First-principles data

Calculations on monoclinic MoV₃O₈ (C2/m) (+0.75% (001) biaxial strain) with DFT-PBEsol yield a magnetic moment per atom of 0.33 μB per atom.
With HSE06@PBE, we obtain for an atomically thin sheet of W₃S₄Se₂ (biaxially strained in plane by +1.2%) a calculated band gap of 2.02 eV.
With HSE03, we obtain for an atomically thin sheet of SnSe (stannous selenide) an ionization energy of 4.31 eV.
Calculations on rhombohedral Mn₃Fe₈Co (R32) (-2.25% axial strain along [1-100] at fixed cross-section) with PET-OMat-S (machine-learned potential) yield a strain energy per atom of 6.919 meV/atom and a uniaxial stress (+ tensile, − compressive) of -9.973 GPa.
Calculations on anti-K2NiF4-type Ca₄P₂O ((110) plane strained biaxially by +2.25%, remaining dimensions unchanged) with DFT-PBE yield a calculated lowest direct bandgap of 1.460 eV.
Calculations on trigonal Cd₂AsBr (P3m1) (-0.5% (0001) biaxial strain) with MACE-MPA-0+D3(BJ) (machine-learned potential) yield a cell volume per atom of 31.1 Å^3/atom.
With DFT-PBEsol, we obtain for an atomically thin sheet of CdCl₂ (cadmium dichloride) a hole effective mass m_h* harmonically averaged over directions of 1.004 mₑ.
With WC, we obtain for tetragonal SrFeO₂ (P4/mmm) a cell volume per atom of 13.0 Å^3/atom. When it is measured, the volume is 13.84 Å³/atom (diffraction).
With DFT-PBEsol, we obtain for HfVO4 (P-421m) (+2% biaxial strain in the (001) plane) an ε_⊥ (normal to the (001) plane) of -1.239 %.
With DFT-HSE06, we obtain for tetragonal lead(II) titanate a calculated lowest direct bandgap of 3.566 eV.
With HSE06@PBE, we obtain for an atomically thin sheet of ordered Hf₀.₄Zr₀.₆S₂ (biaxially strained in plane by -1.2%) an ionization energy of 6.90 eV.
With PBE+U, we obtain for NiRh2F8 (P21/c) an a-axis lattice constant of 5.770 angstrom, a cell length b of 4.355 angstrom, a c of 11.55 angstrom and a conventional unit-cell parameter β of 108.0 degrees.